Computed values

compound  space group  method  remark  formation energy per atom [eV/atom]  experiment
rocksalt YN  -  MACE-MPA-0 (a learned potential that was trained on PBE), at its own relaxed structure and not DFT's  -  -1.69  formation enthalpy = -71.5 kcal/mol (fcc, 298 K)
GaTb4SbS9  Aea2, orthorhombic  DFT (PBEsol)  -  -1.61  -
antifluorite Be2B  Fm-3m  optB88-vdW  -  -0.02  formation enthalpy = -16.7 kcal/mol (298 K)
scheelite WCaO4  -  revPBE  -  -2.52  formation enthalpy = -392.5 kcal/mol, or -2.837 eV/atom (298 K)
ZnY2BaO5  Pnma, orthorhombic  BLYP  -  -2.98  -
V5Si3  I4/mcm  r2SCAN+D4  -  -0.65  formation enthalpy = -400 kJ/mol (298 K)
VRu2Si  Fm-3m, cubic  LAK  -  -0.65  -
ZnCr2O4  Fd-3m  r2SCAN meta-GGA  -  -2.29  formation enthalpy = -1539 kJ/mol (third-law analysis of published high-temperature equilibria)
U3Si  I4/mcm  revPBE  -  -0.25  formation enthalpy = -100 kJ/mol, or -0.27 eV/atom (fluorine bomb calorimetry)
Pb2VO8Se2Cl  P2_1, monoclinic  revPBE  it relaxed far from the starting structure  -1.22  -
MoSi2-type Al2Os  -  optB86b-vdW  -  -0.54  -
Ba2RbP5O15  Pc, monoclinic  r2SCAN+D4  -  -2.70  -